{"formula": "GdOHS", "sg": "P6_3mc", "xc": "r2SCAN+rVV10", "largest atomic magnetic moment [μ_B]": 6.89, "saturation magnetisation μ_0M_s [T]": 0.00, "energy gain of the FM state over the most stable alternative spin configuration [meV per magnetic atom]": -1}
{"formula": "Tl2IrGd2", "sg": "Pn-3m", "xc": "r2SCAN meta-GGA", "largest atomic magnetic moment [μ_B]": 7.11, "saturation magnetisation μ_0M_s [T]": 0.00, "magnitude of the spin polarization at the Fermi level [%]": 0.0, "energy gain of the FM state over the most stable alternative spin configuration [meV per magnetic atom]": -7}
{"formula": "ScFeSbO6", "sg": "P-31c", "xc": "DFT (PBE)", "largest atomic magnetic moment [μ_B]": 1.54, "saturation magnetisation μ_0M_s [T]": 0.23, "magnitude of the spin polarization at the Fermi level [%]": 100, "energy gain of the FM state over the most stable alternative spin configuration [meV per magnetic atom]": 2}
{"formula": "Mn2Na3Cl8", "sg": "C2/c", "xc": "r2SCAN+U", "remark": "the magnetic order is undecided", "largest atomic magnetic moment [μ_B]": 4.33, "saturation magnetisation μ_0M_s [T]": 0.34, "magnitude of the spin polarization at the Fermi level [%]": 100, "energy gain of the FM state over the most stable alternative spin configuration [meV per magnetic atom]": 0.0}
{"formula": "LaMnCo4", "sg": "Cmmm", "xc": "r2SCAN meta-GGA", "largest atomic magnetic moment [μ_B]": 3.73, "saturation magnetisation μ_0M_s [T]": 1.23, "magnitude of the spin polarization at the Fermi level [%]": 60, "energy gain of the FM state over the most stable alternative spin configuration [meV per magnetic atom]": 86}
{"formula": "Ni2PO4F", "sg": "P-1", "xc": "r2SCAN+U", "largest atomic magnetic moment [μ_B]": 1.72, "saturation magnetisation μ_0M_s [T]": 0.00, "energy gain of the FM state over the most stable alternative spin configuration [meV per magnetic atom]": -5}
{"formula": "Mn6Li3As5", "sg": "Imm2", "xc": "r2SCAN meta-GGA", "largest atomic magnetic moment [μ_B]": 3.99, "saturation magnetisation μ_0M_s [T]": 0.01, "magnitude of the spin polarization at the Fermi level [%]": 17, "energy gain of the FM state over the most stable alternative spin configuration [meV per magnetic atom]": -354}
{"formula": "TiNaSi2O6 pyroxene", "sg": "C2/c", "xc": "r2SCAN+U", "largest atomic magnetic moment [μ_B]": 0.71, "saturation magnetisation μ_0M_s [T]": 0.00, "energy gain of the FM state over the most stable alternative spin configuration [meV per magnetic atom]": -1}
{"formula": "CrLiO2", "sg": "Fd-3m", "xc": "HSE06 hybrid DFT", "largest atomic magnetic moment [μ_B]": 2.43, "saturation magnetisation μ_0M_s [T]": 0.00, "energy gain of the FM state over the most stable alternative spin configuration [meV per magnetic atom]": -49, "expt.": "CrLiO2 (R-3m): ordered moment = 2.68 μB (for Cr, give or take 0.13)"}
{"formula": "GaCuLa2O6", "sg": "I4/m", "xc": "r2SCAN meta-GGA", "largest atomic magnetic moment [μ_B]": 0.99, "saturation magnetisation μ_0M_s [T]": 0.00, "energy gain of the FM state over the most stable alternative spin configuration [meV per magnetic atom]": -64.9}
{"formula": "CsBiCoO4", "sg": "P63", "xc": "r2SCAN+U", "largest atomic magnetic moment [μ_B]": 2.43, "saturation magnetisation μ_0M_s [T]": 0.00, "energy gain of the FM state over the most stable alternative spin configuration [meV per magnetic atom]": -8.1}
{"formula": "Ni2Cs3F7", "sg": "Cmmm", "xc": "r2SCAN+U", "largest atomic magnetic moment [μ_B]": 1.74, "saturation magnetisation μ_0M_s [T]": 0.00, "energy gain of the FM state over the most stable alternative spin configuration [meV per magnetic atom]": -33.9}
{"formula": "InMnY", "sg": "P-62m", "xc": "r2SCAN meta-GGA", "largest atomic magnetic moment [μ_B]": 4.26, "saturation magnetisation μ_0M_s [T]": 0.26, "magnitude of the spin polarization at the Fermi level [%]": 27, "energy gain of the FM state over the most stable alternative spin configuration [meV per magnetic atom]": -148}
{"formula": "SnCo2Mg", "sg": "I4/mmm", "xc": "r2SCAN meta-GGA", "largest atomic magnetic moment [μ_B]": 1.20, "saturation magnetisation μ_0M_s [T]": 0.00, "magnitude of the spin polarization at the Fermi level [%]": 0.0, "energy gain of the FM state over the most stable alternative spin configuration [meV per magnetic atom]": -73.2}
{"formula": "cryolite-type NiNa3F6", "xc": "r2SCAN+U", "remark": "the magnetic order is undecided", "largest atomic magnetic moment [μ_B]": 0.90, "saturation magnetisation μ_0M_s [T]": 0.10, "energy gain of the FM state over the most stable alternative spin configuration [meV per magnetic atom]": 0.0}
{"formula": "TiFeSr2O6", "sg": "P4/mmm", "xc": "r2SCAN meta-GGA", "largest atomic magnetic moment [μ_B]": 3.15, "saturation magnetisation μ_0M_s [T]": 0.39, "magnitude of the spin polarization at the Fermi level [%]": 55, "energy gain of the FM state over the most stable alternative spin configuration [meV per magnetic atom]": 12}